Calculated properties

| Crystal | Symmetry | Functional | Volume [Å³/atom] | experiment |
|---|---|---|---|---|
| Au$_2$IBr | R3 | optB86b-vdW | 33.9 | - |
| rhombohedral La2NiMnO6 | R-3 | r2SCAN+U | 11.6 | - |
| Ce1 Cs3 F6 | #225 | r2SCAN+U | 26.4 | volume = 24.48 Å³/atom (diffraction) |
| spinel cadmium cobaltite | - | r2SCAN+U | 10.4 | - |